Calculated properties

With PET-OMat-S (machine-learned potential), we obtain for the (11-20) surface of beta-MoB2 [R-3m] (4.5 Å film) a surface energy σ of 3.00 J m-2.
With LDA, we obtain for the (100) tetragonal Cd1 Hg2 Mg2 S5 surface [I-4m2] (d_slab = 4.1 Å) (remark: doubtful: the cells may differ in a second way, such as a distortion that only some of them made, so their differences needn't come from the stated change) an ionisation energy of 5.77 eV.
Calculations on an ultrathin sheet of trigonal Br1 Cd1 I1 [P3m1] (2L) with PBE+D3 yield a calculated direct band gap of 2.204 eV.
With r2SCAN0, we obtain for the neutral O vacancy (site 1 of 2) in rhombohedral Al1 Ga3 O6 [R3] (40-atom supercell) a calculated largest energy gap near the Fermi level of 4.876 eV and a calculated HOMO-LUMO energy gap ΔEHL of 4.876 eV. As measured, Al0.5Ga1.5O3 (alloy, monoclinic beta, C2/m) has a band gap of 5.15 eV (film, XPS energy loss onset).
Calculations on the (100) epsilon-Ag3Sn surface (d_slab = 9.6 Å) with GGA-PBEsol yield a surface energy σ of 0.75 J m-2.
With GGA-PBEsol, we obtain for orthorhombic In1 N3 Sc2 [Immm] an atomic volume of 11.6 Å³/atom.
Calculations on the (001) orthorhombic strontium hafnium oxide surface [Pnma] (d_slab = 11.5 Å) with GGA-PBEsol yield a nearest-neighbor distance averaged over all atoms of 2.097 Å, a vertical distance between the film's topmost and bottommost nuclei of 10.39 Å and a minimum distance between any two atoms of 1.917 Å.
With revPBE+D3(BJ), we obtain for a neutral Al vacancy (site 1 of 3) in GaAl5N6 [R3] (48-atom cell) a net μ_spin per cell of 3 μB and a maximum spin magnetic moment on a single atom of 0.704 μB.
With GGA-PBE, we obtain for rhombohedral Li2 O6 Sb1 Ta1 [R-3] a Debye characteristic temperature from elastic data of 601.6 K.
With GGA-PBEsol, we obtain for tetragonal Al1 K1 Te2 [I4/mcm] a lattice parameter along the a axis of 8.504 Å, a lattice constant c of 6.901 Å, a volumetric mass density of 4.275 g/cm^3, a nearest-neighbor distance averaged over all atoms of 2.852 Å and a minimum distance between any two atoms of 2.653 Å.
With PBE+D3(BJ), we obtain for an ultrathin sheet of rhombohedral Ga1 Sb1 Se2 Te1 [R3m] (2L) a density of states at the Fermi energy of 0.158 states/eV per atom.
Calculations on Hg on the Ga site (site 1 of 4) in orthorhombic As1 Ga6 Sb5 [Pmm2] (1 out of 12) with GGA-PBEsol yield a lattice parameter along the a axis of 4.282 Å, a unit cell dimension b of 12.93 Å, a lattice constant c of 6.019 Å, an average distance from the dopant site to its 4 nearest neighbors of 2.729 Å and a relative change in volume per atom of 0.823 %.